Computed values

In experiments on Na3Li(SO4)2·6H2O (R3c), a = 8.44, c = 30.19 Å. vdW-DF2 gives Na3Li(SO4)2·6H2O (R3c) a lattice constant a of 8.525 Å and a lattice constant c of 30.515 Å.

HSE06 hybrid DFT gives B4C (Cm) an electronic permittivity of 6.50.

When Co3Al2Si3O12 (Ia-3d) is measured, a = 11.46 Å (diffraction). BEEF-vdW gives Co3Al2Si3O12 (Ia-3d) a lattice constant a of 11.594 Å.

HSEsol gives Pd2TiIn (Fm-3m) a volume of 15.9 Å³ per atom.